CrRbF6 [R-3], -3.6% (0001) biaxial strain
functional: MACE-MPA-0 (machine-learned potential)
volume: 18 Å³ per atom

CaBaOS [P6_3mc]
functional: LC-ωPBE
theoretical band gap: 9.5 eV

InPdMg2 [P4/mmm]
functional: WC
density of states within about 0.2 eV of the Fermi level: 0.323 states/eV per atom
mean Fermi velocity: 10.03 10⁵ m/s

FePd3 [R-3m]
functional: optPBE-vdW
density of states within about 0.4 eV of the Fermi level: 1.102 states/eV per atom
spin polarisation near the Fermi level: -54.71 %
largest spin moment on one atom: 3.240 μB
observed: FePd3 (Pm-3m): ordered moment 3 μB (for Fe, neutron diffraction)